Calculations on Na8Se3O (space group Pm-3m) with PBEsol yield a density of 2.655 g/cm³, a mean distance to the nearest neighbour of 2.684 Å, a lattice constant a of 6.489 Å, a mean distance from O to its 8 nearest neighbours of 2.619 Å and a mean distance from Se to its 8 nearest neighbours of 2.879 Å. With HSE06, we obtain for CaMg5As4 (space group P-3m1) (-1.5% isotropic strain within the (10-10) plane) a theoretical smallest direct gap of 1.990 eV, an energy relative to the unstrained cell of 3.194 meV/atom and a mean in-plane stress, positive in tension of -1.572 GPa. Calculations on HgCd3ZnTe5 (space group R3m) with r2SCAN yield a formation energy of -0.48 eV per atom. Calculations on Hg3Mg2Zn2Se7 (space group P1) with PET-OMat-S (machine-learned potential) yield a shear modulus (Hill average) of 17.73 GPa, a Young's modulus (Hill average) of 47.09 GPa, a highest zone-centre vibration of the computed cell of 271.4 cm⁻¹, an energy of mixing from Hg3Zn4Se7 and Hg3Mg4Se7 in the R3 structure of 2.229 meV/atom, a Poisson's ratio (Hill average) of 0.328 and a longitudinal speed of sound in a polycrystal of 3.468 km/s. With HSEsol, we obtain for LaScPt2Zn (space group I-4m2) (+3% biaxial strain in the (001) plane, other dimensions held) a density of states within about 0.2 eV of the Fermi level of 0.545 states/eV per atom, an energy relative to the unstrained cell of 25.12 meV/atom and a mean in-plane stress, positive in tension of 6.087 GPa. Calculations on Ca2In2I3Cl3 (space group Cm) with vdW-DF-cx yield an energy of mixing from CaInCl3 and CaInI3 in the Cmcm structure of 6.773 meV/atom. With PBEsol, we obtain for Ca2TeF2 (space group Fmmm) (remark: doubtful: it relaxed to a cell whose proportions differ from the given one's by over 8%) a mean electronic relative permittivity of 5.146 and a long-wavelength refractive index (mean over directions) of 2.268. With DD-RSH-CAM, we obtain for bismuth sulfochloride (BiSCl) (space group P2_1/m) a theoretical smallest direct gap of 3.099 eV. Measurements on BiSCl (SbSI type, Pnma) find a band gap of 1.89 eV. Calculations on ZrSc2Pt3Pd3In3 (space group Imm2) with HISS yield a theoretical band gap of 0.00 eV. Calculations on HfSn2S5Se (space group Cm) with evGW0@PBEsol yield a theoretical smallest direct gap of 1.735 eV. With r2SCAN, we obtain for Sc2Mn2NiRh3 (space group Fmmm) a formation energy of -0.72 eV per atom. Calculations on wurtzite aluminum antimonide with PET-OMAD-S (machine-learned potential) yield a volume of 29.1 Å³ per atom. When AlSb (F-43m) is measured, the volume is 28.86 Å³/atom (diffraction).